Task: estimate the DFT (PBE) result for ScHfMo2Ga2 (space group Amm2) (-1.5% uniaxial strain along [010]) (remark: doubtful: the average over energy may be far from the value at the Fermi level itself, and can even change the other way).
Answer: density of states within about 0.4 eV of the Fermi level 0.707 states/eV per atom

Task: estimate the PBE+D3(BJ) result for WMoTe4 (space group P21/m).
Answer: lattice constant a 6.296 Å, lattice constant b 3.484 Å, lattice constant c 13.42 Å, density 8.934 g/cm³, mean distance to the nearest neighbour 2.737 Å and β of the conventional cell 93.48 °

Task: estimate the r2SCAN+D3(BJ)-ATM result for ZrNbCN (space group P4mm, no. 99) (P4mm-type order, 33% pairs of dissimilar atoms).
Answer: density of states within about 0.4 eV of the Fermi level 0.367 states/eV per atom and energy relative to the P4mm order with 17% unlike pairs -12.75 meV/atom

Task: estimate the rVV10 result for In4GaAlP6 (space group Cm) (+3% uniaxial strain along [100]).
Answer: mean electron effective mass 0.08 electron masses

Q: What does MACE-MPA-0 (machine-learned potential) give for In<sub>5</sub>AlP<sub>4</sub>As<sub>2</sub> (space group Cm, no. 8)?
A: The elastic Debye temperature is 276.5 K.

Q: What does DFT (PBE) give for anti-NiAs-type NbN (pressure: 15 GPa)?
A: The density of states within about 0.2 eV of the Fermi level is 0.193 states/eV per atom, the mean Fermi velocity is 4.807 10⁵ m/s, the Drude plasma energy (mean over directions) is 3.485 eV, the Drude plasma energy (in the basal plane) is 3.256 eV, the Drude plasma energy (along c) is 3.901 eV and the resistivity times mean free path, ρλ (mean over directions) is 20.85 10⁻¹⁶ Ω m².
When NbN (Fm-3m) is measured, the plasma energy is 7.17 eV (film, 295 K, Drude-Lorentz fit to published optical spectra) and the plasma energy is 9.15 eV (film, Drude-Lorentz fit to a published dielectric function).

Task: estimate the GW (G₀W₀@PBE) result for ScF<sub>3</sub> (space group Pm-3m, no. 221).
Answer: computed band gap 10.84 eV

Q: What does DFT (PBEsol) give for MnO<sub>2</sub> (space group Pa-3, no. 205)?
A: The net magnetic moment is 1.00 μB per atom.

Q: What does DFT (LDA) give for NbTa<sub>3</sub> (space group P2/m, no. 10)?
A: The density of states within about 0.2 eV of the Fermi level is 1.343 states/eV per atom and the mean Fermi velocity is 4.447 10⁵ m/s.

Task: estimate the DFT (r2SCAN) result for HgZnTe<sub>2</sub> (space group R3m, no. 160).
Answer: lattice constant a 4.479 Å, lattice constant c 22.04 Å, density 6.780 g/cm³ and mean distance to the nearest neighbour 2.700 Å

Q: What does PBE+D3(BJ) give for PdS<sub>2</sub> (space group Pbca, no. 61)?
A: The longest distance from Pd to its first shell of neighbours is 2.344 Å.

Q: What does MACE-MPA-0 (machine-learned potential) give for cubic perovskite CaNbO<sub>3</sub> (remark: without LO-TO splitting)?
A: The highest zone-center phonon frequency is 586 cm⁻¹.

Q: What does DFT (PBEsol) give for CrFePtPd (space group Pmm2) (+2.25% shear strain between [001] and [010])?
A: The net magnetic moment is 0.00 μB per atom.

Task: estimate the DFT (PBEsol) result for alpha-GaN ((0001) plane strained biaxially by +1%).
Answer: volume 11.5 Å³ per atom
Measurements on unstrained GaN (P63mc) find a volume of 11.52 Å³/atom (diffraction).

Task: estimate the DFT (PBE) result for GaIn<sub>3</sub>O<sub>6</sub> (space group R3, no. 146).
Answer: density 6.827 g/cm³, mean distance to the nearest neighbour 2.077 Å, lattice constant a 5.455 Å, lattice constant c 14.45 Å and mean distance from the In site to its 6 nearest neighbours 2.219 Å

Task: estimate the DFT (r2SCAN) result for NbPdGe (space group P4/nmm, no. 129).
Answer: density of states within about 0.2 eV of the Fermi level 0.656 states/eV per atom

Q: What does DFT (PBEsol) give for MgCdZn2S4 (space group Amm2) (+1.2% biaxial strain in the (010) plane)?
A: The volume is 21.6 Å³ per atom.

Task: estimate the DFT (PBE) result for PbSi<sub>4</sub>C<sub>5</sub> (space group I-4, no. 82).
Answer: volume 11.7 Å³ per atom

Task: estimate the PET-OMat-S+D3(BJ) (machine-learned potential) result for Sc<sub>4</sub>CdAs<sub>4</sub>S (space group R3m, no. 160) (remark: without LO-TO splitting).
Answer: highest zone-center phonon frequency 369 cm⁻¹

Q: What does WC give for HgSbSe<sub>2</sub> (space group R-3m, no. 166)?
A: The volume is 25.3 Å³ per atom.

Task: estimate the DFT (PBE) result for FeNiB (space group Fmmm, no. 69) ((010) plane strained biaxially by -2%).
Answer: volume 8.7 Å³ per atom

Q: What does DFT (LDA) give for Hf<sub>2</sub>MoS<sub>3</sub>Te<sub>3</sub> (space group Cm, no. 8)?
A: The computed band gap is 0.00 eV.

Task: estimate the MACE-MPA-0 (machine-learned potential) result for hexagonal La<sub>2</sub>O<sub>3</sub> ((11-20) plane strained biaxially by -3%).
Answer: energy relative to the unstrained cell 12.88 meV/atom and mean in-plane stress, positive in tension -4.295 GPa

Task: estimate the DFT (PBEsol) result for Zr<sub>4</sub>TaC<sub>5</sub> (space group I4/mmm, no. 139) (uniaxial strain ε = +1.6% along [100]).
Answer: density of states within about 0.2 eV of the Fermi level 0.207 states/eV per atom, energy relative to the unstrained cell 4.026 meV/atom and uniaxial stress, positive in tension 6.623 GPa

Q: What does DFT (LDA) give for CdCoTe<sub>2</sub> (space group R3m, no. 160) (remark: not the ground state)?
A: The net magnetic moment is 0.33 μB per atom.

Task: estimate the DFT (r2SCAN) result for Hf<sub>3</sub>Ti<sub>2</sub>Ga<sub>3</sub> (space group P6<sub>3</sub>/mcm, no. 193) ((0001) plane strained biaxially by +2.4%).
Answer: energy relative to the unstrained cell 19.17 meV/atom and mean in-plane stress, positive in tension 7.005 GPa

Task: estimate the DFT (PBE) result for InBiS<sub>2</sub> (space group P3m1, no. 156) (at the lattice parameters of AuBiS<sub>2</sub>).
Answer: computed band gap 0.00 eV

Task: estimate the DFT (LDA) result for ZrTiO<sub>4</sub> (space group Pc, no. 7).
Answer: volume 10.6 Å³ per atom

Q: What does DFT (LDA) give for CsBa2PI2 (space group P-6m2) (+1.12% shear strain between [0001] and [11-20])?
A: The lowest optical phonon at the zone centre (negative if imaginary) is 38.51 cm⁻¹.

Task: estimate the DFT (PBE) result for Ta2HfSi6 (space group C222).
Answer: volume 15.2 Å³ per atom

Q: What does DFT (LDA) give for NaCl-type MnTe (remark: not the ground state)?
A: The net magnetic moment is 1.93 μB per atom.

Q: What does rev-vdW-DF2 give for Mg3GeO4 (space group C2/m)?
A: The density is 3.570 g/cm³, the mean distance to the nearest neighbour is 1.952 Å, the lattice constant a is 5.747 Å, the lattice constant b is 5.434 Å, the lattice constant c is 12.68 Å and the β of the conventional cell is 100.2 °.